Al3NAs2 (#119), +3% biaxial strain in the (001) plane by evGW0@r2SCAN -> computed E_g (direct) 1.673 eV
Be2SSe (#122) by AM05 -> computed E_g (direct) 2.726 eV
InVO4 (indium vanadate) (#30), on the lattice of InNbO4 by DFT-PBEsol -> computed E_g (direct) 2.059 eV
KLi2F3 (#71), +1.6% biaxial strain in the (010) plane by DFT-r2SCAN -> computed E_g (direct) 8.083 eV
LiSrAs (#129), on the lattice of LiSrP by WC -> computed E_g (direct) 0.622 eV
RbMgN3O6 (#146), on the lattice of CsMgN3O6 by TASK -> computed E_g (direct) 3.503 eV
TlCu3O2 (P-3m1) by PBE0-1/3 -> computed E_g (direct) 3.150 eV
YNbO4 (I41/amd), +1.5% shear strain between [100] and [001] by DFT-HSE06 -> computed E_g (direct) 5.649 eV; vs lab value: unstrained YNbO4 (monoclinic fergusonite, C2/c): band gap 4.55 eV (powder, UV-vis diffuse reflectance)
HfZrS2Te2 (#8), +2% biaxial strain in the (100) plane, other dimensions held by HISS -> computed E_g (direct) 1.227 eV
Pb2MgSSe2 (Imm2) by TM -> computed E_g (direct) 1.127 eV
Li3Ag2AuF6 (#12) by DFT-r2SCAN -> computed E_g (direct) 2.206 eV
MgHg3Te4 (#115) by r2SCAN+D4 -> computed E_g (direct) 0.228 eV
Sc2GeTe4 (C2/m) by LC-ωPBE -> computed E_g (direct) 5.111 eV
MgCd4Se5 (#160), +2.4% biaxial strain in the (0001) plane, other dimensions held by DFT-HSE06 -> computed E_g (direct) 1.609 eV, ΔE vs. the undeformed cell 11.30 meV/atom, mean in-plane normal stress in the tension-positive convention 2.520 GPa
CdGePAs (#24) by B3PW91 -> computed E_g (direct) 1.323 eV
K2PtSe2 (Immm), on the lattice of K2PtS2 by DFT-HSE06 -> computed E_g (direct) 2.722 eV
K2GeCl6 (#87), +4.5% shear strain between [100] and [001] by GW (G0W0@PBEsol) -> computed E_g (direct) 4.612 eV
Mg5CdS6 (C2/m) by r2SCAN0 -> computed E_g (direct) 4.174 eV
MgOF (#12) by DFT-HSE06 -> computed E_g (direct) 6.617 eV
Mo3SnS7Se (P3m1) by HSE12s -> computed E_g (direct) 1.023 eV
CdAlSiN3 (#4), +3% biaxial strain in the (100) plane, other dimensions held by DFT-PBEsol -> computed E_g (direct) 2.464 eV
Sc2S3 (scandium sesquisulfide) (#148) by DD-r2SCANH+SOC -> computed E_g (direct) 3.026 eV; vs lab value: Sc2S3 (Fddd): band gap 2.8 eV
Ba4BiAs3O10 (#1), on the lattice of Ba4BiSb3O10 by LMBJ -> computed E_g (direct) 3.356 eV
B8 magnesium telluride, +1% biaxial strain in the (0001) plane by TPSSh -> computed E_g (direct) 2.556 eV; vs lab value: unstrained MgTe (F-43m): band gap 3.6 eV
Ag2CdZrO4 (#82) by AK13 -> computed E_g (direct) 1.715 eV
In3Al4P4As3 (#160), at 2 GPa by DD-r2SCANH -> computed E_g (direct) 2.133 eV
Ba2TlSbO6 (#87), at 8 GPa by TASK -> computed E_g (direct) 1.733 eV
CsTlO2 (R3m) by SOGGA -> computed E_g (direct) 1.269 eV
TaBiV2O10 (Amm2) by DFT-HSE06 -> computed E_g (direct) 2.492 eV
HfPb2GeO8 (#35) by DFT-r2SCAN -> computed E_g (direct) 0.770 eV
Ag2CdSiSeTe3 (Cm), -3.6% biaxial strain in the (100) plane, other dimensions held by DFT-HSE06 -> computed E_g (direct) 1.381 eV, ΔE vs. the undeformed cell 25.79 meV/atom, mean in-plane normal stress in the tension-positive convention -3.902 GPa
Sn2S3Se (#46), -2% biaxial strain in the (001) plane by DFT-HSE06 -> computed E_g (direct) 1.460 eV